Computed values

Formula  Space group  System  Theory  Remark  Result  measured
BaScCuSe3  P21/m  -  r2SCAN meta-GGA  -  electron effective mass 0.55 m_e  -
TiCu₂ (100)  Cmcm  15.7 Å film  WC  doubtful: it includes the strain energy of another functional's geometry  surface energy 2.65 J/m2  -
ScAgP₂Se₆  -  Bi replacing Se in a sheet, 1 in 18  HSE06 hybrid DFT  -  calculated widest gap near the Fermi level 1.485 eV; calculated gap between filled and empty levels 0.000 eV  -
ScPd₁₄Ag  P4/mmm  -  r2SCAN meta-GGA  -  density of states within about 0.4 eV of the Fermi level 1.138 states/eV per atom  -
PtAlO4  I41md  neutral Pt-on-Al antisite, 24-atom cell, from the pure elements  HSE06 hybrid DFT  doubtful: it includes the strain energy of another functional's geometry  formation energy 5.36 eV  -
ZrS₂I₂  -  Br replacing I in a sheet, 1 in 12  DFT (PBEsol)  -  substitution energy -0.47 eV  -
Sr₆Pt₂Au (11-20)  P-31m  11.1 Å film  r2SCAN meta-GGA  -  surface energy 0.62 J/m2  -
Ru₃PtGa₄  R-3m  -  SevenNet-l3i5 (machine-learned potential)  -  bulk modulus 195 GPa  -
zinc cyanamide (ZnCN₂)  C2  Ca replacing Zn, 1 in 8  HSE06 hybrid DFT  -  calculated widest gap near the Fermi level 4.750 eV; calculated gap between filled and empty levels 4.750 eV  undoped ZnCN2 (I-42d): band gap 4.32 eV (indirect gap)
Au₄InBiSb₂  I4/mmm  -  HSE06 hybrid DFT  -  density of states within about 0.4 eV of the Fermi level 0.401 states/eV per atom  -
rhombohedral BiAlO3  R3c  Sb substituting for Bi, 1 in 8  HSE06 hybrid DFT  -  calculated widest gap near the Fermi level 3.856 eV; calculated gap between filled and empty levels 3.856 eV  -
Zr₂Pd₃NiAl₂ (11-20)  P3m1  4.2 Å film  SOGGA  -  density of states within about 0.2 eV of the Fermi level 0.834 states/eV per atom  -
Sr₃CoC₃N₃ (0001)  P6₃/m  5.3 Å film  N12-SX  doubtful: it includes the strain energy of another functional's geometry  surface energy 0.60 J/m2  -
Hf₂TaSe₃Te₃  Cm  neutral Te vacancy (next to 2 Hf and 1 Ta), 27-atom cell, from the pure elements  r2SCAN meta-GGA  doubtful: it includes the strain energy of another functional's geometry  formation energy 2.62 eV  -
RuPtAl₂  P4/mmm  -  WC  -  density of states within about 0.4 eV of the Fermi level 0.199 states/eV per atom  -
LaPtAs  I41md  (110) surface, 5.9 Å film  r2SCAN meta-GGA  -  surface energy 0.95 J/m2  -
CdI2-type silicon disulfide  -  Mn replacing Si, 1 in 9  r2SCAN+rVV10  -  lattice constant a 3.286 Å; lattice constant c 5.859 Å; mean distance from the doped site to its 6 nearest neighbours 2.339 Å; change in volume per atom 0.103 %  -
Au₂Cu₃InSn₆  Cm  -  r2SCAN+D3(BJ)+SOC  -  density of states within about 0.4 eV of the Fermi level 0.342 states/eV per atom  -
MgTiCu₄  P4/mmm  neutral Ti vacancy, 24-atom cell  r2SCAN meta-GGA  -  density of states within about 0.4 eV of the Fermi level 0.471 states/eV per atom; spin polarisation near the Fermi level 10.80 %; largest spin moment on one atom 0.695 μB  -
RuPtO₄ (010)  P2₁/c  4.5 Å film  DFT-LDA  -  density of states within about 0.2 eV of the Fermi level 0.822 states/eV per atom  -
NbMoPt₄  Pmmm  -  PBEsol+DMFT  -  largest lasting moment of a d shell in the paramagnet 0.134 μB; largest instantaneous moment of a d shell 1.791 μB; mass enhancement of the quasiparticles 1.077  -
BaIrAs₂ (100)  Cmcm  11.5 Å film  r2SCAN meta-GGA  -  mean distance to the nearest neighbour 2.660 Å; distance between the film's outermost nuclei 9.726 Å; shortest distance between two atoms 2.368 Å  -
corundum-type Ti2O3  R-3c  Pd substituting for Ti, 1 in 16  HSE06 hybrid DFT  -  density of states within about 0.4 eV of the Fermi level 0.192 states/eV per atom  -
β-silver cadmium iodide (101)  I-42m  11.3 Å film  TASK  -  ionization potential 6.36 eV  -